MgSn2Zn3Se6 (P31m) by PET-OMat-S+D3(BJ) (machine-learned potential) → C11 56.19 GPa, C12 28.10 GPa, C13 28.09 GPa, C33 72.25 GPa, C44 -71.85 GPa
rhombohedral GaAuS2 (#166) by PET-OMat-S (machine-learned potential) → C11 80.64 GPa, C12 36.01 GPa, C13 44.92 GPa, C33 275.7 GPa, C44 -3.19 GPa, highest Gamma-point phonon wavenumber of the calculated cell 415.0 cm^-1
TiVO4 (I-4m2) by PET-OMat-S (machine-learned potential) → C11 103.9 GPa, C12 330.9 GPa, C13 127.4 GPa, C33 187.9 GPa, C44 43.20 GPa
tetragonal NiCoFe2 (#123) by PBEsol (remark: doubtful: the cell is unstable against strain in DFT) → C11 211.4 GPa, C12 240.2 GPa, C13 189.5 GPa, C33 255.9 GPa, C44 119.0 GPa
cubic SnReNi2 (#225) by LDA (remark: doubtful: the cell is unstable against strain in DFT) → C11 242.8 GPa, C12 274.4 GPa, C44 102.9 GPa
Cu2AuGa (Fm-3m) by PET-OMat-S (machine-learned potential) → C11 115.1 GPa, C12 123.3 GPa, C44 36.97 GPa
tetragonal Mg4Sb2Se (#123) by PET-OMat-S (machine-learned potential) → C11 79.19 GPa, C12 14.52 GPa, C13 16.75 GPa, C33 101.8 GPa, C44 21.50 GPa
hexagonal MoSnS4 (#187) by PBE+D3(BJ) (remark: doubtful: the cell is unstable against strain in DFT) → C11 183.9 GPa, C12 57.35 GPa, C13 9.56 GPa, C33 50.35 GPa, C44 -11.80 GPa
Mn2FeNi (P4/mmm) by MEAM (force field) → C11 146.6 GPa, C12 171.8 GPa, C13 138.2 GPa, C33 193.0 GPa, C44 100.7 GPa
trigonal Ba2SbNbSe6 (#164) by PET-MAD-S 1.6 (machine-learned potential) → C11 60.19 GPa, C12 25.03 GPa, C13 8.04 GPa, C33 37.79 GPa, C44 -6.93 GPa
trigonal lanthanum scandate (LaScO3) (#156) by LDA (remark: doubtful: the cell is unstable against strain in DFT) → C11 215.4 GPa, C12 173.7 GPa, C13 96.95 GPa, C33 162.6 GPa, C44 75.31 GPa
GaBAsSb (P3m1) by LDA (remark: doubtful: the cell is unstable against strain in DFT) → C11 135.2 GPa, C12 70.02 GPa, C13 44.42 GPa, C33 76.59 GPa, C44 -19.84 GPa
rhombohedral silver cobalt oxide (AgCoO2) (#166) by MACE-MPA-0+D3(BJ) (machine-learned potential) (remark: doubtful: the cell is unstable against strain in DFT) → C11 253.6 GPa, C12 99.86 GPa, C13 101.5 GPa, C33 200.5 GPa, C44 -21.83 GPa
rhombohedral Cd2AsI (#160) by SevenNet-l3i5+D3(BJ) (machine-learned potential) → C11 52.78 GPa, C12 34.33 GPa, C13 16.47 GPa, C33 34.28 GPa, C44 -0.38 GPa
cubic platinum (Pt) (#225) by GFN1-xTB (tight binding) → C11 198.2 GPa, C12 190.8 GPa, C44 -23.98 GPa; vs experimental value: C11 346.7 GPa (fcc, 298 K), C12 245.8 GPa (single crystal, 300 K, inelastic X-ray scattering), C44 76.5 GPa (single crystal, 300 K)
rhombohedral WTaCN (#160) by MACE-MPA-0 (machine-learned potential) → C11 300.1 GPa, C12 327.3 GPa, C13 242.7 GPa, C33 439.6 GPa, C44 -296.6 GPa
trigonal ScYBi2O6 (#156) by SevenNet-l3i5 (machine-learned potential) → C11 142.4 GPa, C12 169.6 GPa, C13 101.8 GPa, C33 161.7 GPa, C44 52.71 GPa
rhombohedral WTaCSi (#160) by PET-OMAD-S (machine-learned potential) (remark: doubtful: it relaxed to a cell whose proportions differ from the given one's by over 8%) → C11 215.2 GPa, C12 175.1 GPa, C13 222.5 GPa, C33 374.1 GPa, C44 -41.82 GPa
rhombohedral InCuC2O6 (#148) by MACE-MPA-0 (machine-learned potential) → C11 161.5 GPa, C12 92.78 GPa, C13 57.90 GPa, C33 97.71 GPa, C44 -3.42 GPa
cubic BaFBr (#216), under 4 GPa pressure by SevenNet-0+D3(BJ) (machine-learned potential) → C11 64.33 GPa, C12 37.95 GPa, C44 -40.43 GPa
tetragonal titania (TiO2) (#137) by PBE (remark: doubtful: the cell is unstable against strain in DFT) → C11 204.9 GPa, C12 355.7 GPa, C13 55.45 GPa, C33 117.5 GPa, C44 -136.4 GPa
cuprite (copper(I) oxide) by PBE (remark: doubtful) → C11 122.8 GPa, C12 104.8 GPa, Hill-averaged Poisson ratio 0.465, longitudinal sound velocity vl (polycrystalline) 4.523 km s⁻¹; vs experimental value: C11 121 GPa, C12 100.3 GPa (pulse-echo), Poisson's ratio 0.454 (single crystal, ultrasonic), longitudinal speed of sound 4.5 km/s (single crystal)
RuNbN2 (P4/mmm) by SevenNet-l3i5 (machine-learned potential) (remark: doubtful: the cell is unstable against strain in DFT) → C11 242.6 GPa, C12 264.4 GPa, C13 190.2 GPa, C33 520.7 GPa, C44 -29.10 GPa
Rb5AuSe3 (P-62m), on the lattice of Rb5AgSe3 by PBE → C11 22.19 GPa, C12 18.29 GPa, C13 0.68 GPa, C33 21.31 GPa, C44 -2.18 GPa
hexagonal Zn4As2Se (#187) by MACE-MPA-0 (machine-learned potential) → C11 78.53 GPa, C12 46.00 GPa, C13 4.22 GPa, C33 29.04 GPa, C44 -6.98 GPa
Ni (Im-3m) by PET-OMat-S (machine-learned potential) (remark: doubtful: the cell is unstable against strain in DFT) → C11 155.2 GPa, C12 222.4 GPa, C44 156.4 GPa
trigonal In2Zn3Te6 (#156) by PBE+D3(BJ) (remark: doubtful) → C11 44.86 GPa, C12 49.51 GPa, C13 26.48 GPa, C33 71.39 GPa, C44 9.17 GPa
rhombohedral W3Hf2N5 (#166) by PET-OMAD-S (machine-learned potential) → C11 372.3 GPa, C12 298.5 GPa, C13 254.3 GPa, C33 405.4 GPa, C44 174.2 GPa
Fe2CoSi (P4/mmm) by PBE (remark: doubtful: the cell is unstable against strain in DFT) → C11 219.4 GPa, C12 243.4 GPa, C13 147.6 GPa, C33 322.6 GPa, C44 79.36 GPa
rhombohedral MgCaOS (#160) by MACE-MPA-0 (machine-learned potential) → C11 53.84 GPa, C12 140.5 GPa, C13 49.73 GPa, C33 159.2 GPa, C44 30.34 GPa
rhombohedral NaIF2 (#166) by SevenNet-0 (machine-learned potential) → C11 11.02 GPa, C12 16.84 GPa, C13 21.10 GPa, C33 151.9 GPa, C44 -0.27 GPa
rhombohedral HgCdSTe (#160) by PBEsol+D3 (remark: doubtful) → C11 82.28 GPa, C12 55.45 GPa, C13 48.44 GPa, C33 95.20 GPa, C44 -0.43 GPa